Simulation summary

## ZrCo2Ge3 in I4/mmm
PET-OMat-S (machine-learned potential) results
volume: 16 Å³/atom

## CaOF in C2/m, +2.4% biaxial strain in the (001) plane
PBEsol+D3(BJ)-ATM results
volume: 13 Å³/atom

## InB3P3As in Cm
DFT (PBEsol) results
volume: 15 Å³/atom

## tungsten (W) in Pm-3n, No. 223, -0.5% strain applied along the [110] axis
GFN1-xTB (tight binding) results
volume: 18 Å³/atom
observed: unstrained W (Pm-3n): volume 16.42 Å³/atom (diffraction)

## Sb4 Se3 in R-3m, No. 166, -1.5% isotropic strain within the (0001) plane
PET-OMAD-S+D3(BJ) (machine-learned potential) results
volume: 26 Å³/atom

## C4 Nb1 Si1 Ta2 in P3m1, No. 156
PET-OMat-S (machine-learned potential) results
volume: 13 Å³/atom

## silicon diselenide (SiSe2) in P-3m1, No. 164, -1% strain applied along the [11-20] axis
rev-vdW-DF2 results
volume: 22 Å³/atom
observed: unstrained SiSe2 (Ibam): volume 28.25 Å³/atom (diffraction)

## Co2 Cu1 Hf4 in R-3m, No. 166, +1.2% strain applied along the [0001] axis
DFT (PBEsol) results
volume: 17 Å³/atom

## Ag1 Cu2 Mn1 in R-3m, No. 166, at p = 5 GPa
DFT (PBEsol) results
volume: 13 Å³/atom

## Au2 Cu1 Sn4 in C2/m, No. 12, at p = 1 GPa
DFT (PBEsol) results
volume: 21 Å³/atom

## Cd1 Hg3 S4 in R3m, No. 160, +1.6% strain applied along the [1-100] axis
DFT (PBEsol) results
volume: 25 Å³/atom

## Ni5 U1 in F-43m, No. 216
r2SCAN+SOC results
volume: 13 Å³/atom

## WMo3S2Te6 in Imm2
r2SCAN+rVV10 results
volume: 24 Å³/atom

## Ca4 O10 Ti3 in I4/mmm, No. 139, at p = 5 GPa
MACE-MPA-0 (machine-learned potential) results
volume: 12 Å³/atom

## Cd3Pb3Se2Te4 in Cm
r2SCAN meta-GGA results
volume: 34 Å³/atom

## ZrV3Co4Ge4 in Pm
DFT (PBEsol) results
volume: 13 Å³/atom

## In2BiAs in P-4m2
HSE06 hybrid DFT results
volume: 33 Å³/atom

## Co6 Mo1 Ti8 W1 in I4/mmm, No. 139
DFT (PBEsol) results
volume: 13 Å³/atom

## LaPt4Al2 in I4/mmm
BEEF-vdW results
volume: 18 Å³/atom

## Ag5 La1 Se4 in C2/m, No. 12, +1.6% isotropic strain within the (100) plane
DFT (PBEsol) results
volume: 24 Å³/atom

## As3 Gd2 Ir4 Mn1 in P-4m2, No. 115
r2SCAN meta-GGA results
volume: 18 Å³/atom

## Ba1 Ge2 Pd1 Rh1 in F222, No. 22, at p = 1.5 GPa
DFT (PBEsol) results
volume: 21 Å³/atom

## Ir3Rh in I4/mmm
DFT (PBEsol) results
volume: 14 Å³/atom

## Ba4 O8 Ru1 Ti1 in Cmmm, No. 65, -1% strain applied along the [010] axis
DFT (PBEsol) results
volume: 15 Å³/atom